{"formula": "Ta", "sg": "Fm-3m", "xc": "PBE", "DOS within ~0.2 eV of EF [states/eV per atom]": 1.166, "mean Fermi speed [10⁵ m/s]": 5.820}
{"formula": "CdZn5O6", "sg": "Pmm2", "case": "+0.8% biaxial strain in the (001) plane", "xc": "PBE", "unit cell dimension a [Å]": 3.347, "unit-cell edge length b [Å]": 10.13, "unit-cell parameter c [Å]": 4.639, "mass density [g cm⁻³]": 5.650, "mean nearest-neighbour distance [Å]": 2.023, "shortest center-to-vertex distance in the Zn coordination polyhedron [Å]": 1.995}
{"formula": "Mg2IBr3", "case": "sheet", "xc": "r2SCAN", "remark": "doubtful", "electron affinity χ [eV]": 2.80}
{"formula": "In2PSb", "sg": "P-4m2", "xc": "PBE", "remark": "doubtful", "Voigt–Reuss–Hill shear modulus [GPa]": 22.11, "Hill-averaged Young's modulus [GPa]": 57.35, "second-order elastic constant C11 [GPa]": 77.32, "second-order elastic constant C12 [GPa]": 27.91, "second-order elastic constant C13 [GPa]": 35.79, "second-order elastic constant C33 [GPa]": 69.67}
{"formula": "FeSe", "sg": "P4/nmm", "xc": "r2SCAN+rVV10", "remark": "doubtful: it includes the strain energy of another functional's geometry", "formation enthalpy [eV atom⁻¹]": -0.04, "lab value": "formation enthalpy = -69 kJ/mol, or -0.358 eV/atom (298 K)"}
{"formula": "Zn3Ag5", "sg": "Pm", "xc": "PBEsol", "mass density [g cm⁻³]": 9.785, "mean nearest-neighbour distance [Å]": 2.710, "unit cell dimension a [Å]": 6.471, "unit-cell edge length b [Å]": 2.863, "unit-cell parameter c [Å]": 6.740, "β angle of the conventional unit cell [deg]": 92.06}
{"formula": "AlB2-type ThAl2", "xc": "PBEsol", "volume per atom [Å^3/atom]": 22.8, "lab value": "volume = 23.13 Å³/atom (diffraction)"}
{"formula": "KMnH3", "sg": "Pm-3m", "case": "spins alternating (110) planes", "xc": "PBE", "largest on-site spin moment [μ_B]": 4.095}